Formula	Symmetry	measured	Method	Result
ordered InAs0.5P0.5	No. 115	-	r2SCAN+rVV10	pressure shift rate of the highest-frequency vibrational mode 6.8 cm-1/GPa; Grüneisen parameter of the highest-frequency mode 1.48; minimum of −∂ln ωi/∂ln V over modes with ωi ≥ 50 cm-1 -1.9; elastic bulk modulus 65 GPa
CrVO4-type TiPO4	-	bulk modulus = 72 GPa (single crystal, room-temperature X-ray diffraction under pressure)	r2SCAN+U	pressure shift rate of the highest-frequency vibrational mode 4.3 cm-1/GPa; Grüneisen parameter of the highest-frequency mode 0.37; minimum of −∂ln ωi/∂ln V over modes with ωi ≥ 50 cm-1 -0.12; elastic bulk modulus 96 GPa
NiPr2BaO5	No. 71	-	r2SCAN+U	pressure shift rate of the highest-frequency vibrational mode 9.2 cm-1/GPa; Grüneisen parameter of the highest-frequency mode 1.74; minimum of −∂ln ωi/∂ln V over modes with ωi ≥ 50 cm-1 0.8; elastic bulk modulus 127 GPa
wurtzite-stannite ZnCu2SiS4	-	-	r²SCAN	pressure shift rate of the highest-frequency vibrational mode 6.4 cm-1/GPa; Grüneisen parameter of the highest-frequency mode 1.08; minimum of −∂ln ωi/∂ln V over modes with ωi ≥ 50 cm-1 -0.8; elastic bulk modulus 87 GPa
WTi3	No. 225	-	r²SCAN	pressure shift rate of the highest-frequency vibrational mode 2.5 cm-1/GPa; Grüneisen parameter of the highest-frequency mode 1.52; minimum of −∂ln ωi/∂ln V over modes with ωi ≥ 50 cm-1 1.52; elastic bulk modulus 153 GPa
Cu2BaO4	No. 88	-	r²SCAN	pressure shift rate of the highest-frequency vibrational mode 5.5 cm-1/GPa; Grüneisen parameter of the highest-frequency mode 0.89; minimum of −∂ln ωi/∂ln V over modes with ωi ≥ 50 cm-1 0.16; elastic bulk modulus 110 GPa
G-phase Co16Ti6Si7	-	-	r²SCAN	pressure shift rate of the highest-frequency vibrational mode 4.1 cm-1/GPa; Grüneisen parameter of the highest-frequency mode 1.60; elastic bulk modulus 196 GPa
tetragonal YOF	-	-	r²SCAN	pressure shift rate of the highest-frequency vibrational mode 4.0 cm-1/GPa; Grüneisen parameter of the highest-frequency mode 0.99; minimum of −∂ln ωi/∂ln V over modes with ωi ≥ 50 cm-1 0.99; elastic bulk modulus 136 GPa
AlAu2Sc	No. 225	-	r²SCAN	pressure shift rate of the highest-frequency vibrational mode 4.1 cm-1/GPa; Grüneisen parameter of the highest-frequency mode 2.22; minimum of −∂ln ωi/∂ln V over modes with ωi ≥ 50 cm-1 2.22; elastic bulk modulus 129 GPa
Nb4N5	No. 87	-	r²SCAN	pressure shift rate of the highest-frequency vibrational mode 4.0 cm-1/GPa; Grüneisen parameter of the highest-frequency mode 1.78; minimum of −∂ln ωi/∂ln V over modes with ωi ≥ 50 cm-1 -0.09; elastic bulk modulus 287 GPa
HfY2O5	No. 62	-	r²SCAN	pressure shift rate of the highest-frequency vibrational mode 4.3 cm-1/GPa; Grüneisen parameter of the highest-frequency mode 0.92; minimum of −∂ln ωi/∂ln V over modes with ωi ≥ 50 cm-1 -0.9; elastic bulk modulus 160 GPa
GaSr3N3	No. 176	-	r²SCAN	pressure shift rate of the highest-frequency vibrational mode 7.2 cm-1/GPa; Grüneisen parameter of the highest-frequency mode 0.82; minimum of −∂ln ωi/∂ln V over modes with ωi ≥ 50 cm-1 0.0; elastic bulk modulus 67 GPa
Al3Y5C4	No. 127	-	r²SCAN	pressure shift rate of the highest-frequency vibrational mode 8.9 cm-1/GPa; Grüneisen parameter of the highest-frequency mode 1.66; minimum of −∂ln ωi/∂ln V over modes with ωi ≥ 50 cm-1 -0.1; elastic bulk modulus 108 GPa
Cu2AgSbSe4	No. 121	-	r²SCAN	pressure shift rate of the highest-frequency vibrational mode 5.4 cm-1/GPa; Grüneisen parameter of the highest-frequency mode 1.50; minimum of −∂ln ωi/∂ln V over modes with ωi ≥ 50 cm-1 -0.9; elastic bulk modulus 60 GPa
MnScSi	No. 189	-	r²SCAN	pressure shift rate of the highest-frequency vibrational mode 6.0 cm-1/GPa; Grüneisen parameter of the highest-frequency mode 1.59; minimum of −∂ln ωi/∂ln V over modes with ωi ≥ 50 cm-1 0.9; elastic bulk modulus 97 GPa
PtPdF6	No. 148	-	r²SCAN	pressure shift rate of the highest-frequency vibrational mode 4.2 cm-1/GPa; Grüneisen parameter of the highest-frequency mode 0.31; minimum of −∂ln ωi/∂ln V over modes with ωi ≥ 50 cm-1 0.19; elastic bulk modulus 41 GPa